Simulation summary

Crystal, Space group, Method, Volume [Å³ per atom], measured
NaTlO, C2/m, DFT (r2SCAN), 18.9, -
stannite Cu2ZnSiTe4, I-42m, DFT (r2SCAN), 26.6, -
AgInSiSe4, I-4, hybrid DFT (HSE06), 27.9, -
Sc2OsAu, Fm-3m, DFT (r2SCAN), 17.7, -
ThMgSi2, I4_1/amd, DFT (r2SCAN), 20.6, -
TlFe(BO3)2, R-3, DFT (r2SCAN), 10.2, -
V5P2N, Pbam, DFT (r2SCAN), 11.4, -
Mn2FeTaO6, R3, hybrid DFT (HSE06), 11.1, -
HfTaN, P4/nmm, DFT (r2SCAN), 14.1, -
CuMnO2, C2/m, r2SCAN+U, 11.6, volume 11.38 Å³/atom (diffraction)
ordered CdTe0.25Se0.75, P-43m, HSE06+D3, 29.1, -
In2GeTe, I-42d, DFT (r2SCAN), 32.7, -
Ca6HfO8, Fm-3m, r2SCAN+rVV10, 14.3, -
YSc2Al, Immm, DFT (r2SCAN), 24.3, -
CsNi2F6, Fd-3m, r2SCAN+U, 14.6, -
stannite-type CZGeS, -, DFT (r2SCAN), 18.5, -